Simulation summary

rev-vdW-DF2 gives bismuth monosulfide (BiS) (#164) an average volume per atom of 27.4 Å³ per atom.
r²SCAN+D3(BJ) gives C₁₂H₁₄Cl₄N₄O₂Pt (#2) (P = 1.5 GPa) an a-axis length of 6.765 Å, a b of 7.103 Å, a length of lattice vector c of 8.118 Å, a mass per unit volume of 2.589 g/cm³, a mean nearest-neighbor separation of 1.263 Å and a minimum distance from N to its nearest neighbors of 1.010 Å. In experiments on C12H14Cl4N4O2Pt (P-1), a = 6.889, b = 7.707, c = 8.203 Å (single crystal, 173 K, single-crystal X-ray diffraction, on the paper's own axes).